First-principles data

1. SrPdZnGa (space group Cm): vdW-DF2 volume 25.1 Å³ per atom
2. MgHgS2 (space group R-3m): DFT (LDA) volume 22.9 Å³ per atom
3. intermetallic MoNi3 (space group Pmmm, no. 47): DFT-HSE06 volume 11.6 Å³ per atom [experiment: MoNi3 (Pmmn): volume 11.90 Å³/atom (diffraction)]
4. TeO2 (space group Fdd2): SOGGA (remark: doubtful: it relaxed to a cell whose proportions differ from the given one's by over 8%) volume 15.2 Å³ per atom [experiment: TeO2 (P41212): volume 14.70 Å³/atom (diffraction)]
5. Br1 S2 Sb2 Sc1 Se2 (space group C2/m, no. 12), +2% axial strain in the [010] direction: rVV10 volume 25.9 Å³ per atom
6. lithium rhodium fluoride (LiRhF4) (space group Cmmm, no. 65), -1.2% axial strain in the [010] direction: Hartree-Fock+SOC volume 11.4 Å³ per atom
7. Ag1 Cu1 Hg1 Sn1 Te4 (space group I-4, no. 82), at 6 GPa: DFT-HSE06 volume 28.9 Å³ per atom
8. HgTe (mercuric telluride) (space group F-43m, no. 216): optPBE-vdW volume 37.4 Å³ per atom [experiment: volume 34.01 Å³/atom (diffraction)]
9. half-Heusler TiNiSb: DFT-r2SCAN volume 17.2 Å³ per atom [experiment: volume 16.92 Å³/atom (diffraction)]
10. In4 P3 Sb1 (space group Amm2, no. 38), biaxial ε∥ = -0.75%, (100) plane: SOGGA volume 27.0 Å³ per atom
11. Al2 As2 In1 N1 (space group Imm2, no. 44), biaxial ε∥ = -2.25%, (100) plane: DFT-r2SCAN volume 19.1 Å³ per atom
12. CoCu5 (space group P4/mmm), +2.25% uniaxial strain along [001]: PET-OMat-S (machine-learned potential) volume 11.7 Å³ per atom
13. MnIn2 (space group P4/mmm): HSE03 volume 24.2 Å³ per atom
14. Ge1 Mg2 N4 Si1 (space group I-4, no. 82): DFT-PBEsol volume 11.2 Å³ per atom
15. intermetallic WMo2Mn (space group Imm2, no. 44): DFT-PBEsol volume 14.2 Å³ per atom
16. magnesium silver tin selenide (MgAg2SnSe4) (space group P-42m, no. 111): DFT-r2SCAN volume 27.4 Å³ per atom
17. Hg1 Mn3 Se1 Te3 (space group P3m1, no. 156): PET-OMat-S (machine-learned potential) (remark: not the ground state) volume 31.6 Å³ per atom
18. lutetium niobium oxide (Lu3NbO7) (space group Cmcm, no. 63): SevenNet-l3i5 (machine-learned potential) volume 12.7 Å³ per atom
19. cesium gold arsenide (Cs2AuAs) (space group Cmcm, no. 63): DFT-r2SCAN volume 37.0 Å³ per atom
20. intermetallic Ti3W (space group Pm-3n, no. 223): BLYP volume 17.2 Å³ per atom
21. Be3 Hg1 S3 Se1 (space group R3m, no. 160): PBEsol+D3(BJ) volume 16.8 Å³ per atom
22. tin scandium sulfide (SnSc4S7) (space group P-3m1, no. 164): DFT (LDA) volume 20.3 Å³ per atom
23. Sr3AsIBr2 (space group P4/mmm): HSEsol volume 35.5 Å³ per atom
24. Al1 As2 Ga3 P2 (space group R3m, no. 160), biaxial ε∥ = +3%, (11-20) plane: PET-MAD-S 1.6 (machine-learned potential) volume 22.5 Å³ per atom